PET-OMat-S (machine-learned potential) run on FeCo8Ni (No. 156) finished: volume per atom = 10.8 Å³/atom
rev-vdW-DF2 run on rhombohedral chromic bromide, -1% uniaxial strain along [1-100] finished: volume per atom = 26.1 Å³/atom [lab value: unstrained CrBr3 (R-3): volume 25.74 Å³/atom (diffraction)]
DFT (PBEsol) run on FePtNi6 (P4/mmm) finished: volume per atom = 11.2 Å³/atom
DFT (LDA) run on zircon-type scandium(III) phosphate, +0.5% biaxial strain in the (001) plane finished: volume per atom = 10.1 Å³/atom [lab value: unstrained ScPO4 (I41/amd): volume 10.50 Å³/atom (diffraction)]
DFT (PBEsol) run on Fe2SSe (P-6m2), at 4 GPa finished: volume per atom = 12.4 Å³/atom
DFT (PBE) run on InGaAsSb (No. 6) finished: volume per atom = 29.8 Å³/atom
PET-OMAD-S (machine-learned potential) run on Au3CuSn4 (No. 12), -1% biaxial strain in the (001) plane finished: volume per atom = 21.3 Å³/atom
MACE-MPA-0 (machine-learned potential) run on Sr2YInSe5 (No. 36) finished: volume per atom = 28.4 Å³/atom
PET-OMat-S (machine-learned potential) run on ordered W0.75Mo0.25O3 (No. 75), -3% biaxial strain in the (100) plane finished: volume per atom = 13.5 Å³/atom
SevenNet-l3i5 (machine-learned potential) run on hafnium(IV) oxide (No. 29) finished: volume per atom = 11.3 Å³/atom [lab value: HfO2 (P21/c): volume 11.53 Å³/atom (diffraction)]
DFT (r2SCAN) run on ZrWMo4N6 (No. 156), +2.4% uniaxial strain along [1-100] finished: volume per atom = 10.5 Å³/atom
SevenNet-l3i5 (machine-learned potential) run on Ta2VN3 (No. 155) finished: volume per atom = 10.4 Å³/atom